DFT results

Na2NiF4 (P21/c) by r2SCAN+U => net spin moment 0.0 μB/atom
CsAgTe (I4/mmm, no. 139) by r²SCAN => density ρ 3.83 g/cm^3, formation energy ΔEcp relative to the most competing phases 84 meV/atom, cohesive energy 2.62 eV/atom
Rb3Lu2Br9 (P-3m1, no. 164) by r2SCAN+rVV10 => density ρ 4.63 g/cm^3, cohesive energy 3.84 eV/atom
Tl2PbSb2Te5 (R3m, no. 160) by r2SCAN+rVV10 => incompressibility 36 GPa
NiMoO(PO4) (C2/c, no. 15) by r²SCAN => formation enthalpy -1.9 eV/atom
NaCoAlF6 (R3, no. 146) by PBEsol+U+V (U and V by linear response) => highest PBEsol+U+V on-site magnetic moment 2.64 μB
Tl2BaHgI6 (P21/m, no. 11) by r2SCAN+rVV10 => mean atomic volume 40 Å^3/atom
ordered UAs0.5P0.5 (R-3m, no. 166) by r²SCAN => energy released upon reaction with solid Fe 0.00 eV/atom, first-step mass gain due to Fe uptake 0.0 %
K2C3O4F6 (C2/m, no. 12) by PBE0 => mean atomic volume 18 Å^3/atom
K3CoFeO5 (Ama2) by a learned potential, on a structure that the potential relaxed and DFT didn't => V_MLIP (MLIP-relaxed geometry, not DFT-relaxed) 17.75 Å^3/atom, ΔEf with both energy and relaxation from an ML potential instead of DFT -1.513 eV/atom, MLIP energy above competing phases (MLIP-relaxed structure, no DFT relaxation) 77 meV/atom
Li2O2 (P-6m2, no. 187) by PBE0 => calculated Eg 5.0 eV; vs measured: Li2O2 (P63/mmc): optical gap = 3.0 eV (powder, 295 K, UV/Vis diffuse reflectance)
Zr2SnSb3 (P21/m, no. 11) by r²SCAN => formation enthalpy -0.6 eV/atom